Computed values

gamma-MoC by vdW-DF-cx -> theoretical VBM–CBM gap 0.00 eV [observed: MoC (NaCl type, Fm-3m): band gap 0 eV (a metal, no gap)]
CaSc2O4 (space group Fd-3m, No. 227) by DFT-HSE06 -> theoretical VBM–CBM gap 5.58 eV
C16H10ZnN4O2 (space group P-1), +2.4% uniaxial strain along [100], other dimensions held by vdW-DF -> theoretical VBM–CBM gap 2.60 eV
Ga2Sb4P5As (space group P3m1), on the lattice of Ga2Al4P5As by DFT-HSE06 -> theoretical VBM–CBM gap 0.00 eV
Hf3NbSe7Te (space group P3m1) by r2SCAN+rVV10 -> theoretical VBM–CBM gap 0.00 eV
InAs (space group Cmcm) by DFT-HSE06 -> theoretical VBM–CBM gap 0.00 eV [observed: InAs (F-43m): band gap 0.35 eV (bulk)]
Pb2ZnF6 (space group I4/mmm, No. 139) by DFT-PBEsol -> theoretical VBM–CBM gap 3.34 eV
Cu2MoO4 (space group C2/c, No. 15) by DFT-HSE06 -> theoretical VBM–CBM gap 1.98 eV
Cd2SnGeP3As (space group Pm, No. 6) by OFR2 -> theoretical VBM–CBM gap 0.00 eV
NaBiS2 (space group Cm, No. 8) by r2SCANh -> theoretical VBM–CBM gap 1.86 eV [observed: NaBiS2 (alloy, Fm-3m): band gap 1.4 eV (nanostructure, optical absorption)]
C2CdN2 (space group P4_2/mnm, No. 136) by DFT (LDA) -> theoretical VBM–CBM gap 3.67 eV
CoCu5Ni2 (space group I4/mmm) by DFT-r2SCAN -> theoretical VBM–CBM gap 0.00 eV
V7Mo2 (space group C2/m) by WC -> theoretical VBM–CBM gap 0.00 eV
In2Al5As4Sb3 (space group R3m, No. 160), uniaxial strain ∥ [0001]: +0.75% by DFT-HSE06 -> theoretical VBM–CBM gap 0.30 eV
ZnCN2 (space group I-42d, No. 122) by DFT-PBEsol -> theoretical VBM–CBM gap 3.47 eV [observed: band gap 4.32 eV (indirect gap)]
L12 Fe3Ga (space group Pm-3m, No. 221), uniaxial strain ∥ [110]: +2% by DFT-HSE06 -> theoretical VBM–CBM gap 0.00 eV